{"compound": "rhombohedral Zr3Ge3N8", "space_group": "R3", "system": "(0001) plane strained biaxially by +2%", "method": "DFT-r2SCAN", "calculated lowest direct bandgap [eV]": 2.514}
{"compound": "orthorhombic RuCo2NiSi8", "space_group": "Pmmm", "method": "DFT (LDA)", "remark": "doubtful: it includes the strain energy of another functional's geometry", "enthalpy of formation [eV per atom]": -0.51}
{"compound": "Hf2VCN2", "space_group": "Immm", "method": "DFT (LDA)", "remark": "doubtful: it includes the strain energy of another functional's geometry", "enthalpy of formation [eV per atom]": -1.67}
{"compound": "tetragonal CeB2C2", "space_group": "P4/mbm", "method": "PET-OMat-S (machine-learned potential)", "enthalpy of formation [eV per atom]": -0.49}
{"compound": "GaAl4P5", "space_group": "Imm2", "method": "DFT-r2SCAN", "remark": "doubtful", "m_e* [m_0]": 0.33}
{"compound": "cubic KLaHfNbO6", "space_group": "F-43m", "system": "under 2.5 GPa", "method": "optB88-vdW", "cell volume per atom [Å³/atom]": 13.3}
{"compound": "GaAlPSb", "space_group": "Pmm2", "method": "DFT-PBE", "incompressibility [GPa]": 61}
{"compound": "SnGeSb2Te5", "space_group": "P1", "system": "P1 order with 56% unlike pairs", "method": "DFT-r2SCAN", "remark": "doubtful: it includes the strain energy of another functional's geometry", "energy relative to the Cm ordering [meV per atom]": -2.111}
{"compound": "InAl2Sb3", "space_group": "P3m1", "system": "at 1.5 GPa", "method": "HSEsol", "calculated energy band gap [eV]": 1.46}
{"compound": "orthorhombic Ga3AlSb3As", "space_group": "Amm2", "system": "biaxially strained by +2.4% in the (001) plane, cell otherwise fixed", "method": "DFT-PBE", "calculated energy band gap [eV]": 0.00}
{"compound": "Cu", "space_group": "Fm-3m", "method": "DFT-PBE", "remark": "doubtful", "elastic constant C11 [GPa]": 174.5, "Poisson's ratio (Hill)": 0.338, "longitudinal acoustic velocity (polycrystalline average) [km s⁻¹]": 4.847, "measured": "C11 168.4 GPa (single crystal, 300 K), Poisson's ratio 0.343 (A1 (fcc)), longitudinal speed of sound 4.6 km/s (commercially pure copper M2)"}
{"compound": "monoclinic HfNbO4", "space_group": "P2_1", "method": "DFT-PBE", "enthalpy of formation [eV per atom]": -3.00}
{"compound": "AgBr", "space_group": "F-43m", "method": "PET-OMAD-S (machine-learned potential)", "Hill-averaged shear modulus G_H [GPa]": 4.20, "isotropic Young's modulus in the Voigt–Reuss–Hill (VRH) scheme [GPa]": 12.12, "ΔE relative to the B1 phase [meV per atom]": 11.52, "Poisson's ratio (Hill)": 0.443, "longitudinal acoustic velocity (polycrystalline average) [km s⁻¹]": 2.755, "shear sound speed (polycrystalline) [km s⁻¹]": 0.883, "measured": "AgBr (Fm-3m): Young's modulus 24.7 GPa, longitudinal speed of sound 2.9 km/s; AgBr (rock salt, Fm-3m): Poisson's ratio 0.399 (single crystal, 300 K, Hill average of measured single-crystal constants, ultrasonic pulse); AgBr (rocksalt, Fm-3m): shear modulus 9 GPa"}
{"compound": "orthorhombic Ge2ScGa3S8", "space_group": "C222", "method": "DFT-PBE", "mass per unit volume [g/cm3]": 3.955, "average distance from each atom to its closest neighbor [angstrom]": 2.468, "lattice parameter a [angstrom]": 7.401, "b-axis lattice constant [angstrom]": 10.09, "unit-cell edge length c [angstrom]": 7.371, "average distance from the Sc site to its 6 nearest neighbors [angstrom]": 2.594}
{"compound": "Cs2SiF6", "space_group": "Fm-3m", "system": "at 5 GPa", "method": "DFT-PBEsol", "lattice parameter a [angstrom]": 8.371, "mass per unit volume [g/cm3]": 4.619, "average distance from each atom to its closest neighbor [angstrom]": 1.995, "shortest Cs nearest-neighbour distance [angstrom]": 2.984, "maximum first-shell Cs–neighbour separation r_max [angstrom]": 2.984, "volume change [%]": -14.94, "measured": "Cs2SiF6 (Fm-3m) at ambient pressure: a = 8.89 Å"}
{"compound": "monoclinic CdMnSi2O6", "space_group": "C2/c", "method": "PBE+U", "enthalpy of formation [eV per atom]": -2.64}
{"compound": "trigonal PtSTe", "space_group": "P3m1", "system": "under 1.5 GPa", "method": "vdW-DF-cx", "cell volume per atom [Å³/atom]": 20.3}
{"compound": "Zr2FeSe2S2", "space_group": "Cm", "method": "DFT (LDA)", "magnetic moment per atom [μB per atom]": 0.29}
{"compound": "monoclinic CuPb3Se2Te2", "space_group": "Pm", "method": "SevenNet-0 (machine-learned potential)", "remark": "without LO-TO splitting", "maximum zone-center phonon frequency (no LO-TO splitting) [cm^-1]": 173}
{"compound": "AlF3", "space_group": "Pm-3m", "system": "-2% biaxial strain in the (001) plane", "method": "DFT-r2SCAN", "strain energy [meV per atom]": 12.35, "mean biaxial stress (tension positive) [GPa]": -8.175}
{"compound": "Sr2ZnTeO6", "space_group": "C2/m", "method": "HSE06@PBE", "calculated energy band gap [eV]": 3.22, "measured": "band gap 4.14 eV (powder, 298 K, diffuse reflectance)"}
{"compound": "orthorhombic VFe7B4", "space_group": "Cmm2", "method": "PET-OMat-S (machine-learned potential)", "remark": "without LO-TO splitting", "maximum zone-center phonon frequency (no LO-TO splitting) [cm^-1]": 623}
{"compound": "cubic platinum disulphide (PtS2)", "space_group": "Pa-3", "method": "SevenNet-0 (machine-learned potential)", "remark": "doubtful: it includes the strain energy of another functional's geometry", "enthalpy of formation [eV per atom]": -0.23, "measured": "PtS2 (P-3m1): formation enthalpy -108.8 kJ/mol"}
{"compound": "ceria (ceric oxide)", "method": "PET-OMat-S (machine-learned potential)", "Hill-averaged shear modulus G_H [GPa]": 70.93, "isotropic Young's modulus in the Voigt–Reuss–Hill (VRH) scheme [GPa]": 187.3, "elastic constant C11 [GPa]": 334.8, "elastic constant C12 [GPa]": 93.36, "elastic constant C44 [GPa]": 48.95, "Poisson's ratio (Hill)": 0.320, "measured": "shear modulus 82.7 GPa (cubic fluorite, ceramic, ultrasonic shear sound speed and XRD density), Young's modulus 249 GPa (fluorite, polycrystal, 298 K), C11 403 GPa (fluorite, single crystal, 298 K), C12 105 GPa (fluorite, single crystal, 298 K), C44 60 GPa (Brillouin scattering), Poisson's ratio 0.311 (cubic)"}
{"compound": "TiCl2", "system": "sheet, on the lattice of TiS2", "method": "DFT-PBE", "density of states N(E) averaged over approximately E_F ± 0.2 eV [states/eV per atom]": 0.977}
{"compound": "delta′-dititanium nitride", "system": "(001) plane strained biaxially by +3%", "method": "PET-OMAD-S (machine-learned potential)", "strain energy [meV per atom]": 24.84, "mean biaxial stress (tension positive) [GPa]": 9.894}
{"compound": "orthorhombic Ba2CaAs2", "space_group": "Cmc2_1", "method": "DFT-PBEsol", "calculated lowest direct bandgap [eV]": 0.844}
{"compound": "trigonal vanadium(IV) sulfide (VS2)", "space_group": "P-3m1", "system": "at the lattice parameters of SnS2", "method": "PBE+D3(BJ)", "density of states N(E) averaged over approximately E_F ± 0.2 eV [states/eV per atom]": 1.157, "Fermi-surface average of v_F [10⁵ m/s]": 1.364, "spin polarization near E_F [%]": 89.75, "highest spin moment of any atom [μ_B]": 1.195}
{"compound": "orthorhombic VIrSi2", "space_group": "Pmc2_1", "system": "biaxially strained by -3% in the (001) plane, cell otherwise fixed", "method": "TPSS", "density of states N(E) averaged over approximately E_F ± 0.2 eV [states/eV per atom]": 0.466}
{"compound": "Chevrel-phase NdMo6S8", "method": "PET-OMat-S (machine-learned potential)", "cell volume per atom [Å³/atom]": 18.6}
{"compound": "rhombohedral CaPbF4", "space_group": "R-3m", "system": "(0001) plane strained biaxially by +2%", "method": "GW (G0W0@PBE)", "calculated energy band gap [eV]": 7.07}
{"compound": "monoclinic ordered Sn0.75Ge0.25O2", "space_group": "C2/m", "system": "under uniaxial strain of -1.5% in the [100] direction", "method": "DFT-PBE", "m_e* [m_0]": 0.17}